{"compound": "orthorhombic B₄NbTa", "space_group": "No. 71", "method": "N12", "remark": "doubtful: it includes the strain energy of another functional's geometry", "ΔE relative to the P6/mmm configuration [meV/atom]": -1.375}
{"compound": "Bi2Se3", "space_group": "P31c", "system": "+2% biaxial strain in the (10-10) plane", "lab value": "unstrained Bi2Se3 (tetradymite, R-3m): band gap 0.27 eV (298 K)", "method": "revM06", "theoretical smallest valence-to-conduction band gap at the same k-point [eV]": 2.703}
{"compound": "monoclinic AgCdCuSe₂SiTe₂", "space_group": "No. 5", "method": "PET-OMat-S+D3(BJ) (machine-learned potential)", "cell volume per atom [Å³/atom]": 26}
{"compound": "monoclinic C₄H₆", "space_group": "No. 12", "system": "-1.5% equibiaxial strain in (001)", "method": "SCC-DFTB+LJ (tight binding)", "theoretical band gap E_g [eV]": 6.8}
{"compound": "trigonal As₂LaNa₃", "space_group": "No. 164", "method": "DFT (LDA)", "cell volume per atom [Å³/atom]": 23}
{"compound": "CdSe", "space_group": "P42/mnm", "system": "+3% biaxial strain in the (100) plane", "lab value": "unstrained CdSe (P63mc): volume 28.05 Å³/atom (diffraction)", "method": "DFT-r2SCAN", "cell volume per atom [Å³/atom]": 30}
{"compound": "tetragonal CRuY₂Zn", "space_group": "No. 123", "system": "-1% equibiaxial strain in (100)", "method": "DFT-HSE06", "theoretical band gap E_g [eV]": 0.0}
{"compound": "orthorhombic Mo₄NiPt₂Rh", "space_group": "No. 38", "method": "TM", "average DOS within approximately ±0.2 eV of the Fermi level [states/eV per atom]": 1.010}
{"compound": "tetragonal SeSnTe₄Zn₄", "space_group": "No. 139", "method": "PET-MAD-S 1.6 (machine-learned potential)", "cell volume per atom [Å³/atom]": 24}
{"compound": "trigonal AlF₆K₂", "space_group": "No. 164", "system": "at 5 gigapascals", "method": "DFT-r2SCAN", "theoretical band gap E_g [eV]": 0.0}
{"compound": "trigonal AgCl₃Mg", "space_group": "No. 162", "method": "AK13", "m_e* [mₑ]": 1.09}
{"compound": "HgSe", "space_group": "P3221", "system": "+2.4% uniaxial strain along [1-100]", "lab value": "unstrained HgSe (F-43m): electron mass 0.03 m_e (density-of-states)", "method": "DFT-r2SCAN", "remark": "doubtful: two programs disagree under PBEsol", "m_e* [mₑ]": 0.61}
{"compound": "trigonal Fe₅Si", "space_group": "No. 164", "system": "+1% (0001) biaxial strain, out-of-plane dimension fixed", "method": "r2SCAN+rVV10", "magnetization M [μB per atom]": 2.1}
{"compound": "rhombohedral Ga₃Se₄", "space_group": "No. 166", "method": "optB88-vdW", "average DOS within approximately ±0.2 eV of the Fermi level [states/eV per atom]": 0.170}
{"compound": "orthorhombic Ag₄Be₂GeSe₈Si", "space_group": "No. 38", "method": "DFT-r2SCAN", "remark": "doubtful", "direction-averaged hole mass m_h (harmonic mean) [mₑ]": 0.269}
{"compound": "tetragonal CoCr₄IrSi₂", "space_group": "No. 115", "method": "SevenNet-l3i5 (machine-learned potential)", "G_H [GPa]": 74.28, "Young's modulus (Voigt–Reuss–Hill average) [GPa]": 203.5, "elastic tensor component C11 [GPa]": 395.3, "elastic tensor component C12 [GPa]": 143.3, "elastic tensor component C13 [GPa]": 239.5, "elastic tensor component C33 [GPa]": 311.6}